Computed values

MoP (space group P6̄m2, hexagonal) (at 3 GPa) was studied in SevenNet-0 (machine-learned potential), where its volume equals 14.4 Å³ per atom. In the lab, MoP (P-6m2) at ambient pressure shows a volume of 14.35 Å³/atom (diffraction). Within PBE, 2H-Si (-1% biaxial strain in the (10-10) plane) is found to have a volume of 20.1 Å³ per atom. Measurements on unstrained Si (Fd-3m) find a volume of 20.02 Å³/atom (298 K, diffraction). Within MACE-MPA-0 (machine-learned potential), ZrW₂TiSi₄ (space group Pm, monoclinic) (-0.75% biaxial strain in the (001) plane) (remark: doubtful: it relaxed to a cell whose proportions differ from the given one's by over 8%) is found to have a volume of 14.9 Å³ per atom. Within PBEsol, Ag₃AuCu₂Sn₂ (space group Amm2, orthorhombic) (-1.5% biaxial strain in the (001) plane) is found to have a volume of 16.8 Å³ per atom. BaRh₂B₂ (space group I4/mmm, tetragonal) was studied in PET-OMat-S (machine-learned potential), where its volume equals 17.9 Å³ per atom. Experiment gives it a volume of 17.24 Å³/atom (diffraction). Within WC, In₄P₃Sb (space group Amm2, orthorhombic) is found to have a volume of 27.5 Å³ per atom. Cs₂NaYCl₆ (space group Fm3̄m, cubic) (at 1.5 GPa) was studied in LDA, where its volume equals 26.9 Å³ per atom. Experiment gives Cs2NaYCl6 (Fm-3m) at ambient pressure a volume of 30.97 Å³/atom (diffraction). Within PBEsol, KLiS₂ (space group P6₃/mmc, hexagonal) is found to have a volume of 22.6 Å³ per atom.